| crystal | symmetry | case | method | remark | result | experimental value |
|---|---|---|---|---|---|---|
| AsBa<sub>2</sub>KO<sub>5</sub> | Immm, No. 71 | - | SevenNet-l3i5 (machine-learned potential) | without LO-TO splitting | highest-frequency Γ mode without LO–TO splitting 590 cm⁻¹ | - |
| Cu<sub>5</sub>SbZr | P4/mmm, No. 123 | - | hybrid DFT (HSE06) | - | enthalpy of formation 0.17 eV/atom | - |
| Cl<sub>6</sub>CsLaNa<sub>2</sub> | R3, No. 146 | keeping the CsNa<sub>2</sub>YCl<sub>6</sub> lattice | hybrid DFT (HSE06) | - | calculated direct band gap 6.596 eV | - |
| As<sub>3</sub>LiO<sub>8</sub> | C2/m, No. 12 | - | DFT (PBEsol) | - | bulk modulus K 38 GPa | - |
| Zr<sub>3</sub>N<sub>4</sub> (zirconium(IV) nitride) | R-3m, No. 166 | - | DFT (r2SCAN) | - | enthalpy of formation -1.76 eV/atom | - |
| AgInMnS<sub>3</sub> | P1, No. 1 | - | Hartree-Fock | - | total magnetic moment per atom 0.00 μ_B/atom | - |
| KLi<sub>2</sub>S<sub>4</sub>Sb | I-42m, No. 121 | - | AK13 | - | average electronic part of the relative permittivity 3.489; static refractive index n(0) averaged over directions 1.868; n<sub>e</sub> − n<sub>o</sub> -0.004 | - |
| AsGa<sub>3</sub>N<sub>2</sub> | I-4m2, No. 119 | - | DFT (LDA) | - | density of states within about 0.2 eV of the Fermi energy 0.099 states/eV per atom | - |
| ZnTaVO6 | P1 | +2% biaxial strain in the (001) plane | HSE12 | - | calculated VBM–CBM gap 4.55 eV | - |
| BeCdS<sub>2</sub>SeZn | P2<sub>1</sub>, No. 4 | - | hybrid DFT (HSE06) | - | bulk modulus K 72 GPa | - |
| BiSCl (bismuth sulfochloride) | P3m1, No. 156 | - | rVV10 | - | volume 28.4 Å^3/atom | BiSCl (Pnma): volume = 25.33 Å³/atom (diffraction) |
| Ti2V2Ir | I4/mmm | - | LAK | - | density of states within about 0.2 eV of the Fermi energy 0.979 states/eV per atom | - |
| MgTaCu2 | Pmmm | - | hybrid DFT (HSE06) | - | transverse wave speed c<sub>T</sub> in a polycrystalline solid 2.297 km s⁻¹; elastic Debye temperature θ<sub>D</sub> 309.1 K | - |
| Ga<sub>4</sub>HgSb<sub>4</sub>Te | R3m, No. 160 | - | DFT (PBEsol) | - | lowest optical phonon frequency at Γ (imaginary shown as negative) 20.86 cm⁻¹ | - |
| 2-manganese tetraphosphide | P-1, No. 2 | (010)-plane biaxial strain: -1% | DFT (PBEsol) | without LO-TO splitting | highest-frequency Γ mode without LO–TO splitting 561 cm⁻¹ | - |
| NiPd<sub>2</sub> | I4/mmm, No. 139 | uniaxial strain ∥ [001]: +2% | DFT (PBEsol) | - | total magnetic moment per atom 0.46 μ_B/atom | - |
| Al<sub>2</sub>AuZr | P4/mmm, No. 123 | - | PET-OMAD-S (machine-learned potential) | - | shear modulus (VRH average) 60.53 GPa; modulus of elasticity (Hill average) 155.2 GPa; elastic modulus C<sub>11</sub> 182.8 GPa; elastic modulus C<sub>12</sub> 97.49 GPa; elastic modulus C<sub>13</sub> 84.71 GPa; elastic modulus C<sub>33</sub> 171.8 GPa | - |
| rhombohedral lanthanum ferrite | - | uniaxial strain ∥ [0001]: -2% | r²SCAN+rVV10 | doubtful: the average over energy may be far from the value at the Fermi level itself, and can even change the other way | density of states within about 0.2 eV of the Fermi energy 0.256 states/eV per atom | - |
| Al<sub>3</sub>B<sub>3</sub>P<sub>2</sub>Sb<sub>4</sub> | P3m1, No. 156 | - | DFT (r2SCAN) | - | ρ<sub>calc</sub> 4.579 g/cm3; mean nearest-neighbour distance 2.315 angstrom; unit-cell parameter a 3.217 angstrom; unit-cell parameter c 26.80 angstrom; average of the 4 shortest interatomic distances from the B site 2.080 angstrom | - |
| sinoite (disilicon dinitride oxide) | - | (100)-plane biaxial strain: -0.8% | DFT (r2SCAN) | - | lowest optical phonon frequency at Γ (imaginary shown as negative) 196.2 cm⁻¹; lattice thermal conductivity (κ<sub>xx</sub> + κ<sub>yy</sub> + κ<sub>zz</sub>)/3 at room temperature 96.38 W/(m K); mean κ<sub>lat</sub> of the monoisotopic crystal at room temperature 98.03 W/(m K) | - |
| W2AlC | P63/mmc | -2.25% biaxial strain in the (10-10) plane, other dimensions held | hybrid DFT (HSE06) | - | calculated VBM–CBM gap 0.00 eV | - |
| AlNaP<sub>2</sub>S<sub>3</sub>Se<sub>3</sub> | P1, No. 1 | - | r²SCAN+D3(BJ) | - | conduction-band effective mass 0.45 mₑ | - |
| Ba3Lu2Se6 | I4/mmm | - | DFT (PBEsol) | without LO-TO splitting | highest-frequency Γ mode without LO–TO splitting 236 cm⁻¹ | - |
| Cu<sub>2</sub>PtRhTe<sub>8</sub> | C2/m, No. 12 | - | hybrid DFT (HSE06) | - | calculated VBM–CBM gap 0.00 eV | - |
| chalcopyrite cadmium tin arsenide | - | (100)-plane biaxial strain: -0.5% | r²SCAN+rVV10 | - | calculated VBM–CBM gap 0.00 eV | unstrained CdSnAs2 (chalcopyrite, I-42d): band gap = 0.23 eV (infrared absorption) |
| CrCu<sub>2</sub>O<sub>2</sub> | P-3m1, No. 164 | - | hybrid DFT (HSE06) | not the ground state | lowest optical phonon frequency at Γ (imaginary shown as negative) 52.14 cm⁻¹ | - |
| ordered SnSi<sub>1.5</sub>Ge<sub>0.5</sub>C<sub>2</sub> | P3m1, No. 156 | uniaxial strain ∥ [11-20]: +1% | PET-MAD-S 1.6 (machine-learned potential) | - | volume 14.6 Å^3/atom | - |
| CrB-type yttrium monosilicide | - | - | hybrid DFT (HSE06) | without LO-TO splitting | highest-frequency Γ mode without LO–TO splitting 347 cm⁻¹ | - |
| Cu<sub>2</sub>GeZr | Fm-3m, No. 225 | - | DFT (PBEsol) | - | enthalpy of formation -0.17 eV/atom | - |
| orthorhombic chromium monoboride | - | strained +2.4% in shear between [100] and [010] | DFT (PBEsol) | without LO-TO splitting | highest-frequency Γ mode without LO–TO splitting 837 cm⁻¹ | - |
| As<sub>2</sub>BeSr<sub>2</sub> | Cmc2<sub>1</sub>, No. 36 | - | DFT (PBEsol) | - | lowest optical phonon frequency at Γ (imaginary shown as negative) 64.03 cm⁻¹ | - |
| ordered Mg<sub>0.25</sub>Cd<sub>0.5</sub>Zn<sub>0.25</sub>Se | P3m1, No. 156 | - | DFT (PBEsol) | - | enthalpy of formation -0.74 eV/atom | - |